cubic MoC [F-43m, cubic]
functional: r2SCAN meta-GGA
density: 7.00 g/cm³
energy above competing phases: 581 meV/atom
cohesive energy: 6.20 eV/atom
states at Fermi level: 0.43 per eV per atom
experiment: MoC (hexagonal): density 8.78 g/cm³

Cd2Ge2As3P [C2], (10-1) surface
functional: r2SCAN meta-GGA
surface energy: 0.7 J/m2

CrB-type TaB
functional: GGA-PBEsol
volume: 11 Å³/atom
experiment: volume 11.21 Å³/atom (diffraction)

tetragonal HfNbO4 [I41md, tetragonal]
functional: HSE06 hybrid DFT
computed least direct gap: 1.53 eV

monoclinic C6H4BO2Br [C2/c, monoclinic]
functional: HSE06 hybrid DFT
computed least direct gap: 4.62 eV

orthorhombic Au4Sb2O5 [Pnna, orthorhombic]
functional: HSE06 hybrid DFT
computed least direct gap: 2.43 eV

tetragonal NaGaSn2N4 [I-42m, tetragonal]
functional: derived from G0W0 from HSE06
widening of HSE06's gap by G0W0: 0.43 eV

triclinic Fe10O11 [P-1, triclinic]
functional: r2SCAN+U
net magnetic moment: 0.0 μB/atom

tetragonal KAlH4 [P4/mmm, tetragonal], (001) face
functional: r2SCAN meta-GGA
ionization energy: 3.0 eV

triclinic NbV2O6 [P1, triclinic]
functional: r2SCAN+U
gain of a spin spiral over the lowest collinear order: 0.0 meV per magnetic atom
share of a twist's cost that competing couplings take away: 5 %
angle from collinear of the spiral's nearest spins that turn: 0.00 °
twist of the spin spiral: 0 ° per nm

orthorhombic Mn2Pd5Zn [Pbam, orthorhombic], (201) face
functional: r2SCAN meta-GGA
work function: 4.6 eV

hexagonal Ca5Sb3 [P63/mcm, hexagonal]
functional: GGA-PBEsol
remark: the magnetic order is undecided
net magnetic moment: 0.1 μB/atom